Simulation summary

r²SCAN+rVV10 predicts that Cs2HgSbBr6 (No. 225) (wavelength: 633, thickness: 10) has a color coordinate a* of -11, a colour coordinate b* of 18, a chroma C* of 21, a solar absorptivity of a planar surface of 76 %, a light transmittance τ_v of a layer of thickness 10 nm under daylight illumination of 60 % and a width of the energy window where the principal components of Re ε differ in sign of 0.00 eV.

r²SCAN+U predicts that the (010) surface plane of FeVMoO7 (No. 2) has a surface energy γ of 0.2 J m-2.

r²SCAN+rVV10 gives La3SnS6 (No. 8) a volume per atom of 27 Å³/atom.

DFT-r2SCAN gives La2Pt (No. 166) a D_calc of 7.80 g/cm3, an energy relative to the most stable decomposition products of 66 meV per atom, a crystal binding energy relative to isolated atoms of 5.37 eV/atom and a density of states at the Fermi level of 1.19 per eV per atom.

r²SCAN+rVV10 predicts that Na2MnSnS4 (No. 5) has a max. atomic moment of 4.19 μ_B, a μ_0M_s of 0.00 T and a ferromagnetic stabilization energy relative to the lowest competing magnetic order of -17 meV per magnetic atom.

DFT-r2SCAN predicts that NdYCl3 (No. 12) has a high-frequency dielectric constant ε_∞ (r2SCAN) of 7.20.

r²SCANh predicts that In2GeS (No. 122) has a computed E_g^dir of 0.80 eV, a computed E_g^SOC of 0.79 eV, a D_calc of 5.03 g/cm3 and an energy relative to the most stable decomposition products of 12 meV per atom.

a learned potential, at 300 K with vibrations, on a structure that the potential relaxed and DFT didn't predicts that lanthanum scandate (No. 62) has a finite-temperature volume V at 300 K (MLIP, vibrations included) of 13.31 Å³/atom. When LaScO3 (Pnma) is measured, the volume is 13.31 Å³/atom (diffraction).

DFT-r2SCAN gives Ta5Ge3 (No. 140) a computed E_g of 0.0 eV. Measurements on Ta5Ge3 (I4/mcm) find a band gap of 0 eV (α, metallic, no gap).

DFT-HSE06 gives Li2SiS3 (No. 9) a computed E_g of 4.3 eV.

the Boltzmann equation for a metal (r²SCAN, scaled by Ziman's formula, with PBEsol's spin-orbit correction) predicts that B19 AuCd has a ρ_ph(77 K) from Ziman's formula (r2SCAN, with any SOC correction) of 2.34 micro-ohm cm.

r²SCAN+rVV10 predicts that Bi3InSe6 (No. 160) has a phonon mean-free-path at a normalised accumulated thermal conductivity of 0.5 at 300 K (Peierls–Boltzmann equation, r²SCAN) of 15.3 nm, a κ_L (avg., isotopically pure, 300 K, r2SCAN-BTE) of 1.00 W/(m K), a relative weight of four-phonon processes in the scattering of heat-conducting phonons at 300 K (r2SCAN Boltzmann transport) of 10.8 % and a maximum directional lattice thermal conductivity at 300 K from the Boltzmann transport equation with r2SCAN of 1.29 W/(m K).

DFT-r2SCAN gives MgRh2S4 (No. 227) a maximum directional lattice thermal conductivity at 300 K from the Boltzmann transport equation with r2SCAN of 24.26 W/(m K).

DFT-r2SCAN gives Y4NiS3 (No. 166) an enthalpy of formation of -1.8 eV/atom.

DFT-r2SCAN predicts that Ti3W (No. 225) has a shear modulus μ of 17 GPa and a Young's modulus E of 49 GPa.

DFT-HSE06 gives RbNaTiO3 (No. 15) a static relative permittivity of 10.

DFT-r2SCAN gives BaSnSi3O9 (No. 188) a net spin moment of 0.0 Bohr magnetons per atom.

a photodiode's simulation (drift-diffusion, with HSE06's gap and carriers and r²SCAN+rVV10's spectrum) predicts that ZnInAlTe4 (No. 10) has a photodiode f_3dB of 2.72 GHz, a product of 3 dB bandwidth and QE of 0.12 GHz, a saturation current density J_sat of 546.7 A/cm² and a QE at 980 nm of 4 %.

r²SCAN+rVV10 predicts that InGeTe3 (No. 148) has a net spin moment of 0.0 Bohr magnetons per atom.

DFT-r2SCAN gives Ta10Al6B (No. 162) a shear modulus μ of 104 GPa and a Young's modulus E of 263 GPa.

DFT-r2SCAN predicts that Na2Sr3Pd (No. 65) has a r2SCAN resistivity of a square wire of width 8 nm at 300 K, including any spin-orbit correction of 41.1 micro-ohm cm, an electron Drude lifetime τ_D at T = 300 K from r2SCAN, with spin–orbit correction if any of 28.3 fs, a ρ_ph(77 K) from Ziman's formula (r2SCAN, with any SOC correction) of 3.53 micro-ohm cm, a r2SCAN plasma energy including any spin-orbit correction of 3.31 eV, a r2SCAN phonon-limited temperature coefficient of resistivity α at 300 K with any correction for spin-orbit coupling of 0.340 % per K and a ρ_max/ρ_min over crystal directions of 1.34.

DFT-r2SCAN gives Ag4(SO4)Se (No. 198) an enthalpy of formation of -0.7 eV/atom.

DFT-r2SCAN predicts that Y4Ge2N (No. 139) has a width of the energy window where the principal components of Re ε differ in sign of 0.00 eV, a chroma C* of 11, a CIE L* of 72, a color coordinate a* of -5, a colour coordinate b* of 10 and a smallest principal value of ħω_p of 2.50 eV.

a calculation of effective masses (r²SCAN on HSE06's structure, without spin-orbit coupling) gives Mg3MoO6 (No. 148) a m*_DOS,e of 8.43 m_e, a hole density-of-states effective mass of 9.79 m_e, an avg. m_h* of 6.86 m_e, a smallest splitting between the lowest and next conduction bands near the conduction band minimum of 0.00 eV, an electron effective mass in the lightest direction of 2.90 m_e and an effective electron mass m_n* in the direction of largest mass of 3.60 m_e.